| formula | symmetry | case | theory | result | experiment |
|---|---|---|---|---|---|
| Li2Sr6SbAsO12 | R-3 | -0.8% biaxial strain in the (11-20) plane | r2SCAN | calculated E$_g$^dir 4.195 eV | - |
| Ni$_3$Sn$_2$Bi$_2$ | #12 | +0.75% equibiaxial strain in (001) | PET-OMat-S (machine-learned potential) | cell volume per atom 19.9 Å³ per atom | - |
| MoNi$_{15}$Al$_4$ | #123 | - | PBE | cell parameter a 3.573 Å; length of lattice vector c 17.79 Å | - |
| HfN | #194 | [0001] axis strained uniaxially by +1.2% | PET-OMAD-S (machine-learned potential) | cell volume per atom 11.4 Å³ per atom | unstrained HfN (Fm-3m): volume 11.53 Å³/atom (diffraction) |
| MoPb$_2$ | #180 | - | PET-MAD-S 1.6 (machine-learned potential) | lowest zone-center optical phonon frequency (negative if imaginary) 32.39 cm-1 | - |
| GdPdAl$_3$ | #65 | - | PBE+U | cell parameter a 4.335 Å; lattice parameter b 24.54 Å; length of lattice vector c 3.830 Å | - |
| NaCl-type AlAs | - | - | r2SCAN | bulk elastic modulus 91 GPa | AlAs (zincblende, F-43m): bulk modulus 77 GPa |
| BaCa$_2$Sb$_2$ | #164 | - | LDA | formation enthalpy -1.09 eV per atom | - |
| TiVC$_2$ | #166 | - | WC | DOS near E$_F$ (about ±0.2 eV) 0.418 states/eV per atom; ⟨v$_F$⟩ 4.080 10⁵ m/s | - |
| Sr4Gd2Pt6O13 | Fmmm | - | PBE+U | net spin moment 0.56 μB/atom | - |
| GeSiN$_2$O | #9 | ε = +2% along [010], all other strain components zero | GLLB-SC | calculated energy gap 6.07 eV | - |
| tetragonal scheelite BiVO$_4$ | - | [110] axis strained uniaxially by -1.5% | PBEsol | length of lattice vector c 11.63 Å; theoretical density 7.151 g cm⁻³; nearest-neighbor distance averaged over all atoms 1.837 Å; distance from bismuth to the closest atom in its first coordination shell 2.396 Å; longest center-to-vertex distance in the Bi coordination polyhedron 2.465 Å; average lateral strain 0.521 % | unstrained BiVO4 (pucherite, Pbcn): density 6.63 g/cm³ (calculated from unit cell, X-ray); unstrained BiVO4 (tetragonal scheelite type, I41/a): a = 5.147, c = 11.722 Å |
| SnPbSi$_6$ | #111 | - | SevenNet-l3i5 (machine-learned potential) | Hill shear modulus 26.42 GPa; isotropic Young's modulus in the Voigt–Reuss–Hill (VRH) scheme 68.51 GPa; elastic constant C$_{11}$ 89.71 GPa; elastic constant C$_{12}$ 44.51 GPa; elastic constant C$_{13}$ 39.77 GPa; elastic constant C$_{33}$ 79.02 GPa | - |
| CuAlCl$_2$Br$_2$ | #8 | - | PET-OMAD-S+D3(BJ) (machine-learned potential) | formation enthalpy -1.06 eV per atom | - |
| Hf2Ta3MoC6 | Cm | - | PBE | cell volume per atom 11.5 Å³ per atom | - |
| ZrTe$_2$ | #164 | - | LDA | elastic constant C$_{13}$ 16.02 GPa; elastic constant C$_{33}$ 53.18 GPa; elastic constant C$_{44}$ 19.81 GPa; Poisson's ratio (Hill) 0.217 | - |
| NbBGe$_2$ | #160 | - | PET-OMat-S (machine-learned potential) | elastic constant C$_{11}$ 180.8 GPa; elastic constant C$_{12}$ 84.86 GPa; elastic constant C$_{13}$ 55.04 GPa; elastic constant C$_{33}$ 138.4 GPa; elastic constant C$_{44}$ -114.3 GPa | - |
| Ru$_3$Rh | #221 | +3% equibiaxial strain in (110) | PBE | DOS near E$_F$ (about ±0.2 eV) 1.117 states/eV per atom; ⟨v$_F$⟩ 5.496 10⁵ m/s; strain energy per atom 47.34 meV atom⁻¹; half-trace of the in-plane stress tensor (compression negative) 16.93 GPa | - |
| ZrTiCr$_2$Fe$_2$ | #38 | - | PBE | net spin moment 0.32 μB/atom | - |
| ordered W$_{0.5}$Mo$_{0.5}$Te$_2$ | #187 | - | r2SCAN+rVV10 | cell volume per atom 25.8 Å³ per atom | - |
| epsilon-FeSi | - | -0.8% equibiaxial strain in (001) | r2SCAN | theoretical density 6.595 g cm⁻³; nearest-neighbor distance averaged over all atoms 2.250 Å; distance from silicon to the closest atom in its first coordination shell 2.250 Å; longest center-to-vertex distance in the Si coordination polyhedron 2.730 Å; ε$_⊥$ (normal to the (001) plane) 0.527 % | unstrained FeSi (fersilicite, P213): density 6.18 g/cm³ (calculated from unit cell, X-ray density) |
| InGaAlAs$_3$ | #156 | - | PET-OMat-S (machine-learned potential) | Hill shear modulus 31.89 GPa; isotropic Young's modulus in the Voigt–Reuss–Hill (VRH) scheme 80.60 GPa; elastic constant C$_{11}$ 104.1 GPa; elastic constant C$_{12}$ 34.99 GPa; elastic constant C$_{13}$ 29.94 GPa; elastic constant C$_{33}$ 113.9 GPa | - |
| SrCoCO$_2$ | #123 | - | CHGNet 0.3.0 (machine-learned potential) | elastic constant C$_{44}$ 23.97 GPa; Poisson's ratio (Hill) 0.333; polycrystalline longitudinal sound velocity 6.294 km s⁻¹; polycrystalline shear wave velocity 3.147 km s⁻¹; Debye temperature derived from elastic moduli 466.9 K | - |
| fcc Co | - | [111] axis strained uniaxially by +1.5% | MEAM (force field) | strain energy per atom 2.110 meV atom⁻¹; longitudinal stress in uniaxial tension (+) or compression (−) 4.061 GPa | - |
| CdCoAl4 | Pmma | - | PBE | DOS near E$_F$ (about ±0.4 eV) 0.350 states/eV per atom | - |
| CuCo$_2$GaO$_4$ | #12 | - | LDA | distance from cobalt to the closest atom in its first coordination shell 1.855 Å; longest center-to-vertex distance in the Co coordination polyhedron 1.886 Å | - |
| InAlP2 | P3m1 | - | r2SCAN+D3(BJ) | cell volume per atom 22.7 Å³ per atom | - |
| rock-salt ScN | Fm-3m | - | PBEsol | cell volume per atom 11.2 Å³ per atom | volume 10.94 Å³/atom (diffraction) |
| HgBiO2 | P63/mmc | at 3 GPa | BLYP | cell volume per atom 19.7 Å³ per atom | - |
| TaNb$_2$CN$_2$ | #12 | under 8 GPa pressure | SevenNet-l3i5 (machine-learned potential) | cell volume per atom 10.8 Å³ per atom | - |
| B2 YAu | - | - | PET-OMAD-S (machine-learned potential) | polycrystalline longitudinal sound velocity 3.563 km s⁻¹; polycrystalline shear wave velocity 1.799 km s⁻¹; Debye temperature derived from elastic moduli 213.3 K | - |
| ZrSiO$_4$ | #115 | - | MACE-MPA-0 (machine-learned potential) | cell volume per atom 10.6 Å³ per atom | ZrSiO4 (I41/amd): volume 10.91 Å³/atom (diffraction) |